Computed values

alpha-B6O | DFT (r2SCAN) | shear modulus G 220 GPa | modulus of elasticity 504 GPa; vs measured: shear modulus = 204 GPa (isotropic average), Young's modulus = 484 GPa (polycrystal, 99% dense, pulse-echo ultrasound)